With HSE06, we obtain for Al4AsP3 (P3m1, no. 156) a theoretical minimum direct energy gap of 2.85 eV and a theoretical SOC-corrected band gap of 2.28 eV.
In experiments on BaHfN2 (P4/nmm), the smallest direct gap is 2.18 eV (298 K, diffuse reflectance) and the band gap is 2.17 eV (polycrystal, optical absorption edge). With r2SCANh, we obtain for BaHfN2 (P4/nmm, no. 129) a theoretical minimum direct energy gap of 2.34 eV, a theoretical SOC-corrected band gap of 2.25 eV, a mass density of 7.99 g/cm³ and an E_compound − E_competing phases of -118 meV/atom.
Calculations on MgSi2O5 (Pbcn, no. 60) with r2SCAN yield a theoretical minimum direct energy gap of 5.35 eV.
Calculations on Cs6Rb8Si4Te3F24 (R-3m) with HSE06 yield a theoretical minimum direct energy gap of 3.38 eV and a theoretical SOC-corrected band gap of 2.97 eV.